* ordered Sn<sub>0.5</sub>Ge<sub>0.5</sub>O<sub>2</sub> in Cmmm, -1.5% uniaxial deformation along [001]: DFT (PBEsol) calculated smallest direct gap 1.078 eV
* GeC<sub>3</sub> in Imm2: r²SCAN+rVV10 calculated smallest direct gap 0.868 eV
* Cs<sub>3</sub>AuS in P6<sub>3</sub>/mmc: HSE06@PBE calculated smallest direct gap 2.721 eV
* Zn<sub>7</sub>S<sub>3</sub>Se<sub>2</sub>Te<sub>2</sub> in Imm2: mBJ calculated smallest direct gap 2.232 eV
* ordered In<sub>0.25</sub>Al<sub>0.75</sub>Sb in Pmm2, (100) plane strained biaxially by -2.25%: PW91 calculated smallest direct gap 0.783 eV
* InGaN2 in P3m1: HSE06@PBE calculated smallest direct gap 1.139 eV; vs observed: In0.5Ga0.5N (alloy, wurtzite, P63mc): band gap = 1.75 eV (film, 295 K, optical absorption)
* Bi2Al4O9 in Pbam, +2% biaxial strain in the (001) plane: PBE0@PBE calculated smallest direct gap 4.838 eV
* Cd2SnZnO4 in Pmm2, -0.5% uniaxial strain along [001]: DFT-LDA calculated smallest direct gap 1.578 eV
* Li2HfN2 in P-3m1: GW (G0W0 from PBE) calculated smallest direct gap 3.612 eV
* MgZn<sub>3</sub>S<sub>2</sub>Se<sub>2</sub> in P3m1, -0.75% uniaxial deformation along [0001]: DFT (PBE) calculated smallest direct gap 1.492 eV
* InGaS<sub>3</sub> in Cm, (010)-plane biaxial strain: +1.5%, cell clamped out of plane: DFT-LDA calculated smallest direct gap 0.981 eV; vs observed: unstrained InGaS3 (P61): band gap = 2.73 eV (imaging spectroscopic ellipsometry)
* BiSbTe<sub>3</sub> in R3m: DFT-LDA calculated smallest direct gap 0.199 eV
* CdZnSSe in R3m, at the lattice parameters of HgZnSSe: revPBE calculated smallest direct gap 1.107 eV; vs observed: Cd0.5Zn0.5S0.5Se0.5 (wurtzite, P63mc): band gap = 2.43 eV (film, 300 K, optical transmission)
* HgAs<sub>2</sub>O<sub>6</sub> in P-31m, (0001) plane strained biaxially by +0.75%: HSE06@PBE calculated smallest direct gap 3.159 eV
* wurtzite CdS in P6<sub>3</sub>mc, (11-20) plane strained biaxially by +2.4%: HSE06@PBE calculated smallest direct gap 1.898 eV; vs observed: unstrained CdS (wurtzite, P63mc): band gap = 2.45 eV
* CaI<sub>2</sub> in Pnnm: HSE06@PBE calculated smallest direct gap 4.627 eV